Benchmark for Ru2B3 (P63/mmc)

### Lattice constant c
| source | value | notes |
|---|---|---|
| PBEsol | 12.75 Å | calculated |
| r²SCAN | 12.78 Å | calculated |
| PBE | 12.82 Å | calculated |
| measured | 12.812 Å | diffraction |
| measured | 12.81 Å | hexagonal |

### Density
| source | value | notes |
|---|---|---|
| LDA | 8.59 g/cm³ | calculated |
| PBEsol | 8.439 g/cm³ | calculated |
| r²SCAN | 8.33 g/cm³ | calculated |
| PBE | 8.245 g/cm³ | calculated |
| revTPSS | 8.43 g/cm³ | calculated |
| measured | 8.32 g/cm³ | hexagonal, theoretical density from lattice |

### Lattice constant a
| source | value | notes |
|---|---|---|
| r²SCAN | 2.909 Å | calculated |
| PBE | 2.917 Å | calculated |
| PBEsol | 2.891 Å | calculated |
| measured | 2.904 Å | W2B5 type, arc-melted, X-ray powder diffraction |
| measured | 2.905 Å | hexagonal |